Simulation summary

| formula | symmetry | case | functional | remark | result | experiment |
|---|---|---|---|---|---|---|
| Sc2CuAgS4 | I-4 | - | HSE03 | - | theoretical smallest direct gap 2.483 eV | - |
| ZrGa2-type Al2Ti | - | +1.5% [001] uniaxial strain | DFT (PBEsol) | - | volume 15.7 Å³/atom | unstrained Al2Ti (Cmmm): volume 16.09 Å³/atom (diffraction) |
| Co2AgInAs7 | P21/m | - | DFT (PBE) | - | formation energy 0.05 eV/atom | - |
| Al3RhTi2 | Pmm2 | - | MACE-MPA-0 (machine-learned potential) | - | shear modulus (Hill average) 54.98 GPa; Young's modulus (Hill average) 145.6 GPa; Poisson's ratio (Hill average) 0.324; longitudinal speed of sound in a polycrystal 6.484 km/s; transverse speed of sound in a polycrystal 3.307 km/s; elastic Debye temperature 443.5 K | - |
| Ti3SrBa2O9 | Cmmm | - | DFT (PBE) | doubtful | hole mass (harmonic mean over directions) 1.178 m_e | - |
| SnCu4Sb10 | R3m | - | DFT-LDA | - | lowest optical phonon at the zone centre (negative if imaginary) 10.09 cm⁻¹ | - |
| MnFe4Pt2Ni3 | Pm | -0.5% uniaxial strain along [010] | MACE-MPA-0 (machine-learned potential) | - | energy relative to the unstrained cell 0.216 meV/atom; uniaxial stress, positive in tension -1.097 GPa | - |
| C40 TaSi2 | P6422 | +3% uniaxial strain along [1-100] | DFT (PBEsol) | - | volume 14.6 Å³/atom | unstrained TaSi2 (P6422): volume 14.47 Å³/atom (diffraction) |